Q: What does PBE+D3(BJ) give for WMo2ReS8 (P3m1) (+3% shear strain between [1-100] and [11-20])?
A: The DOS within ~0.4 eV of E_F is 0.257 states/eV per atom, the energy relative to the unstrained structure is 3.811 meV per atom and the shearing stress (τ) is 2.330 GPa.

Q: What does LDA give for CrZrCN (P4/mmm) (at the lattice parameters of VZrCN)?
A: The DOS within ~0.2 eV of E_F is 0.658 states/eV per atom, the avg. Fermi velocity v_F is 3.310 10⁵ m/s, the spin polarization near the Fermi level is 54.41 % and the maximum site-projected spin moment is 2.139 μB.

Task: estimate the GGA-PBEsol result for cuprite (cuprous oxide).
Answer: Hill shear modulus 5.65 GPa, isotropic Young's modulus in the Voigt–Reuss–Hill (VRH) scheme 16.72 GPa and elastic modulus C44 4.70 GPa
Experiment gives it a shear modulus of 10.35 GPa (Cu2O type, Hill average from single-crystal elastic constants, ultrasonic pulse), a Young's modulus of 30.12 GPa (cuprite, 293 K) and a C44 of 12.1 GPa (pulse-echo).

Q: What does LDA give for lead titanate (PbTiO3) (P4mm) (under biaxial strain of +1.2% in the (001) plane)?
A: The atomic volume is 12.1 A^3/atom.
Experiment gives unstrained PbTiO3 (P4mm) a volume of 12.63 Å³/atom (diffraction).

Task: estimate the SevenNet-l3i5 (machine-learned potential) result for ordered CuIn0.5Al0.5S2 (P-3m1).
Answer: bulk modulus 66 GPa

Task: estimate the r²SCAN result for a two-dimensional crystal of Bi6SSe2Te6 (remark: doubtful).
Answer: ionization potential 5.62 eV

Task: estimate the GGA-PBE result for β-tridymite SiO2 (P63/mmc) (remark: doubtful).
Answer: hole effective mass m_h* harmonically averaged over directions 1.494 m₀

Task: estimate the r²SCAN result for Hf3ZrO8 (Pmmm) (remark: doubtful: it includes the strain energy of another functional's geometry).
Answer: formation enthalpy -3.82 eV atom⁻¹

Q: What does PBE+D3(BJ)-ATM give for ScInN2 (P4/mmm) (+2% uniaxial strain along [001])?
A: The calculated smallest direct gap is 0.782 eV.

Q: What does GGA-PBE give for Ti3NiSi4 (Pm) (-1.5% uniaxial strain along [001])?
A: The calculated bandgap energy is 0.00 eV.

Q: What does rev-vdW-DF2 give for GeSb2S2Te2 (R3m) (under biaxial strain of +1% in the (0001) plane)?
A: The calculated smallest direct gap is 0.600 eV.

Q: What does PBE+U give for Na5Mn2Ni5O12 (C2)?
A: The maximum site-projected spin moment is 3.260 μB.

Task: estimate the GGA-PBEsol result for Pb2CdWO6 (Imm2).
Answer: calculated smallest direct gap 2.929 eV

Task: estimate the r²SCAN result for ordered Ga0.5Al0.5N (P-6m2).
Answer: atomic volume 10.5 A^3/atom

Task: estimate the GGA-PBEsol result for a sheet of RuFeCTe.
Answer: length of lattice vector a 2.925 Å, b-axis length 5.207 Å, mean nearest-neighbour distance 2.166 Å and thickness excluding van der Waals radii 5.817 Å

Q: What does GGA-PBEsol give for YAlN2 (P4/mmm) (at the lattice parameters of ScAlN2)?
A: The lowest optical phonon frequency at Γ (imaginary shown as negative) is -383.6 cm⁻¹.